Computed values

ferroelectric lithium metaniobate (+2.4% strain along the [11-20] axis, no transverse cell relaxation) was studied in SevenNet-0 (machine-learned potential) (remark: without LO-TO splitting), where its top zone-centre optical mode equals 834 1/cm. In experiments on unstrained LiNbO3 (R-3), the highest zone-centre phonon is 738 cm⁻¹ (powder, Raman scattering).
B6N5P (R3) was studied in revPBE, where its m_e* equals 0.42 m₀.
Na5LiSe6 (P-62m, no. 189) was studied in DFT-PBEsol, where its V/N equals 24.3 Å3/atom.
Ti4CoNiCu2 (P4mm, no. 99) was studied in DFT-PBE, where its V/N equals 14.0 Å3/atom.